{"formula": "Cr₂RuPt₉", "sg": "#123", "xc": "DFT-r2SCAN", "sizes of spin moments (with spin-orbit coupling, Cr) [μB]": 3.18, "sizes of spin moments (with spin-orbit coupling, Ru) [μB]": 1.71, "net spin moment (with spin-orbit coupling) [μB per formula unit]": 3.51}
{"formula": "MgNb₂O₆", "sg": "#14", "xc": "DFT-r2SCAN", "volume [Å³/atom]": 12.0, "experimental value": "MgNb2O6 (Pbcn): volume = 11.31 Å³/atom (diffraction)"}
{"formula": "C9H16CuN2O7", "sg": "P-1", "xc": "r2SCAN+rVV10", "volume [Å³/atom]": 8.8}
{"formula": "ScIrGa₃", "sg": "#221", "xc": "DFT-r2SCAN", "nearest neighbours (Ir–Ga) [Å]": 2.60, "nearest neighbours (Ga–Ga) [Å]": 2.72, "nearest neighbours (Sc–Ga) [Å]": 2.83}
{"formula": "Ca₃Hf₃MoN₈", "sg": "#166", "xc": "r2SCAN shifted to the HSE06 gap", "refractive index at long wavelengths": 2.98, "electronic permittivity": 8.85, "refractive index at 589 nm": 3.74, "birefringence at long wavelengths": 0.400, "birefringence at 589 nm": 0.634, "onset of direct absorption at 1 per μm [eV]": 1.55}
{"formula": "TlNiP₃O₉", "sg": "#146", "xc": "r2SCAN+U", "field gradient Vzz (Tl) [×10²¹ V/m²]": -11.6, "field gradient's asymmetry (Tl)": 0.00, "field gradient Vzz (Ni) [×10²¹ V/m²]": 0.197, "field gradient's asymmetry (Ni)": 0.00, "quadrupole coupling size (Ni) [MHz]": 0.773, "highest NQR line (Ni) [MHz]": 0.387}
{"formula": "CaAg₃", "sg": "#166", "xc": "DFT-r2SCAN", "plasma frequency [eV]": 4.70, "rms Fermi velocity [×10⁵ m/s]": 6.96, "resistivity times mean free path [×10⁻¹⁶ Ω m²]": 16.8, "lowest plasma frequency [eV]": 4.53, "highest plasma frequency [eV]": 5.02, "resistivity times mean free path along best axis [×10⁻¹⁶ Ω m²]": 15.2}
{"formula": "CuMnV₄O₁₂", "sg": "#5", "xc": "r2SCAN+U", "electron mass (along b) [m_e]": 2.7, "electron mass (at 2° from the normal to the bc plane) [m_e]": 7.0, "electron mass (at 2° from c) [m_e]": 9.9}